{"compound": "hexagonal ZrReS2Te2", "space_group": "P-6m2", "method": "rev-vdW-DF2", "volume [Å³/atom]": 22.7}
{"compound": "trigonal Y2InN3", "space_group": "P-3m1", "system": "-1% strain applied along the [0001] axis", "method": "PBE", "volume [Å³/atom]": 14.1}
{"compound": "awaruite (Ni3Fe)", "method": "CHGNet 0.3.0 (machine-learned potential)", "volume [Å³/atom]": 10.9, "expt.": "volume 11.14 Å³/atom (diffraction)"}
{"compound": "hexagonal TiCo6Ge6", "space_group": "P6/mmm", "system": "ε_biax = -1.5% in the (0001) plane", "method": "PBEsol", "volume [Å³/atom]": 12.3}
{"compound": "monoclinic Hf2TaNbC4", "space_group": "C2/m", "system": "ε_biax = -3% in the (001) plane", "method": "MACE-MPA-0 (machine-learned potential)", "volume [Å³/atom]": 11.3}
{"compound": "tetragonal CsO2", "space_group": "I4/mmm", "system": "-1% biaxial strain in the (001) plane", "method": "SevenNet-l3i5 (machine-learned potential)", "volume [Å³/atom]": 24.0, "expt.": "unstrained CsO2 (I4/mmm): volume 24.55 Å³/atom (diffraction)"}
{"compound": "orthorhombic SiGe", "space_group": "Pmma", "system": "under 3 GPa", "method": "SevenNet-l3i5 (machine-learned potential)", "volume [Å³/atom]": 21.2}
{"compound": "monoclinic ReMoN2O2", "space_group": "Pc", "system": "under 2 GPa", "method": "CHGNet 0.3.0 (machine-learned potential)", "volume [Å³/atom]": 10.6}